Simulation summary

With SevenNet-0 (machine-learned potential), we obtain for NiCoGeSi (space group Pmc2$_{1}$, no. 26) a K$_{0}$ of 161 GPa. As measured, CoPd3 (phase not stated) has a saturation moment per atom of 0.85 μB (extrapolated to 0 K and infinite field, magnetic induction). With rSCAN, we obtain for CoPd3 (space group Pm-3m) a magnetic moment per atom of 0.8 μB per atom. With r2SCAN+rVV10, we obtain for Sb$_{\mathrm{Zn}}$ in ZnCd$_{2}$Te$_{3}$ (space group Cm, no. 8) (1 of 5 replaced) a substitution energy of 2.7 eV. Calculations on Ga$_{2}$Zr$_{3}$(100) surface (space group P4/mbm, no. 127) (film 10.9 angstroms in thickness) with PBEsol yield a D(E) averaged from about 0.2 eV below to about 0.2 eV above E$_{F}$ of 1.279 states/eV per atom. With LDA, we obtain for Ge$_{2}$SbGaTe$_{5}$ (space group P3m1, no. 156) a D(E) averaged from about 0.4 eV below to about 0.4 eV above E$_{F}$ of 0.338 states/eV per atom. With PBE0@PBE, we obtain for the (11-20) surface of NaBiTe2 (space group R3m) (10.5 Å film) a calculated band gap of 2.1 eV. Calculations on P substituting for Te (site 3 of 4) in MoSTe (space group P3m1) (1 in 12) with PBE+D3(BJ) yield a unit-cell parameter a of 3.309 angstrom, a length of lattice vector c of 25.56 angstrom, an avg. dopant–NN distance (3 neighbors) of 2.435 angstrom and a volumetric strain based on volume per atom of -1.114 %. With r2SCAN, we obtain for Ge$_{2}$Si(100) surface (space group C2/m, no. 12) (H-terminated 17.8 Å slab) a film thickness t between the outermost non-hydrogen atom centers of 15.78 angstrom and a minimum pair distance r$_{min}$ (H atoms omitted) of 2.349 angstrom. With r2SCAN+D3(BJ), we obtain for the (100) face of zirconium titanate (ZrTiO$_{4}$) (space group I$\bar{4}$m2, no. 119) (film 7.8 angstroms in thickness) an electron affinity χ of 3.6 eV. With optB88-vdW, we obtain for Mo$_{\mathrm{S}}^{×}$ (next to 2 Mo and 1 Re) in ReVMo$_{2}$S$_{8}$ (space group Pmm2, no. 25) (24-site supercell, all Δμ = 0 relative to the elemental phases) an E$_{form}$ of 3.1 eV. Calculations on a two-dimensional crystal of Ni$_{2}$CuI$_{6}$ (space group C2/m, no. 12) (2L) with WC (remark: not the ground state) yield an electronic density of states at the Fermi level N(E$_{F}$) of 0.608 states/eV per atom, a DOS spin polarization near E$_{F}$ of 57.36 % and a highest spin magnetic moment among all atomic sites of 1.135 μB. With r2SCAN+D3(BJ), we obtain for H$_{\mathrm{i}}^{×}$ in W$_{2}$SeTe$_{3}$ (space group Pm, no. 6) (calculated in a cell of 24 atoms) a maximum host-atom displacement of 0.076 angstrom. With GFN1-xTB (tight binding), we obtain for Ge3CSi16 (space group P1) an electron effective mass of 0.43 m₀. In the lab, bulk Bi2Te2Se (kawazulite, rhombohedral tetradymite-type, R-3m) shows a band gap of 0.3 eV (single crystal, 295 K, infrared reflectance with Kramers-Kronig analysis). Calculations on a two-dimensional crystal of Bi$_{2}$Te$_{2}$Se (space group R$\bar{3}$m, no. 166) (layer count 1) with HSE06@PBE yield a calculated band gap of 1.4 eV. With PBEsol, we obtain for InGaO$_{3}$(0001) surface (space group R$\bar{3}$, no. 148) (film 14.1 angstroms in thickness) an electron affinity χ of 4.5 eV. Calculations on Sn2SiGeO8 (space group P1) with MACE-MPA-0+D3(BJ) (machine-learned potential) yield a K$_{0}$ of 26 GPa. Experiment gives bulk AgGaO2 (R-3m) an optical gap of 2.4 eV (powder, optical onset). With PBEsol, we obtain for the (11$\bar{2}$0) face of silver gallium oxide (AgGaO$_{2}$) (space group P3m1, no. 156) (film 4.7 angstroms in thickness) a calculated band gap of 1.1 eV. In experiments on Ta (Im-3m), the Poisson's ratio is 0.342 (fiber), the longitudinal speed of sound is 4.16 km/s, the transverse speed of sound is 2036 m/s (293 K) and the Debye temperature is 245 K (representative value). Calculations on α-tantalum metal with PBE yield a Poisson's ratio from the Hill-averaged bulk and shear moduli of 0.354, a polycrystalline longitudinal elastic wave velocity v$_{l}$ of 4.133 km s⁻¹, a S-wave velocity of the polycrystalline material of 1.964 km s⁻¹ and a Debye temperature from elastic constants of 249.8 K. Calculations on PbCoNb (space group F$\bar{4}$3m, no. 216) with PBEsol yield a calculated band gap of 1.0 eV. With PBE, we obtain for a two-dimensional crystal of Bi$_{6}$Te$_{5}$SSe$_{3}$ (remark: doubtful: the cell and its end members may not have kept one structure) an alloy formation energy referenced to the corresponding Bi$_{2}$Te$_{2}$Se and Bi$_{2}$S$_{2}$Se sheets of 11.53 meV atom⁻¹. With PBE, we obtain for fcc platinum(110) surface (film 12.6 angstroms in thickness) an average nearest-neighbor distance of 2.726 angstrom, a distance between the top and bottom atomic planes of the slab of 10.95 angstrom and a separation of the closest pair of atoms of 2.698 angstrom. With PBE, we obtain for Al$_{4}$InSb$_{5}$(100) surface (space group Imm2, no. 44) (film 4.5 angstroms in thickness) a calculated band gap of 1.4 eV. Calculations on Si$_{\mathrm{i}}^{×}$ in SnSi$_{5}$C$_{6}$ (space group P3m1, no. 156) (48-site supercell, all Δμ = 0 relative to the elemental phases) with PBEsol (remark: doubtful) yield an E$_{form}$ of 6.4 eV. Calculations on CoNiSi4 (space group R-3m) with PBE yield a formation enthalpy of -0.4 eV atom⁻¹. Calculations on Ge$_{\mathrm{N}}$ (site 1 of 2) in InSc$_{2}$N$_{3}$ (space group Immm, no. 71) (1 of 15 replaced) with PBE yield a substitution energy of 5.4 eV. With PBEsol, we obtain for the (110) surface of rock-salt TiN (space group Fm-3m) (10.5 Å film) a D(E) averaged from about 0.2 eV below to about 0.2 eV above E$_{F}$ of 0.459 states/eV per atom. With r2SCAN+rVV10, we obtain for a two-dimensional crystal of Sn$_{2}$MgGeO$_{4}$ (space group Pm, no. 6) (2L) (remark: doubtful) a valence band maximum below the vacuum level of 4.3 eV. Calculations on Ga2AlAs2Sb (space group Pmn21) with SevenNet-l3i5 (machine-learned potential) yield a formation enthalpy of -0.3 eV atom⁻¹. Calculations on In$_{2}$Ni (space group I4/mcm, no. 140) with PBE (remark: doubtful) yield a D(E) averaged from about 0.2 eV below to about 0.2 eV above E$_{F}$ of 0.463 states/eV per atom. With PET-OMAD-S (machine-learned potential), we obtain for V$_{\mathrm{Si}}^{×}$ (site 1 of 9) in Si$_{3}$C (space group P3m1, no. 156) (C-rich environment, 36 atoms per supercell) an E$_{form}$ of 4.2 eV. Calculations on wurtz-stannite CdLi$_{2}$GeO$_{4}$ with r2SCAN+D3(BJ) (remark: doubtful: it includes the strain energy of another functional's geometry) yield a formation enthalpy of -2.0 eV atom⁻¹. With PBE, we obtain for α-PbO2-type germania(100) surface (film 8.6 angstroms in thickness) (remark: doubtful: it includes the strain energy of another functional's geometry) a surface energy per unit area of 1.4 J/m².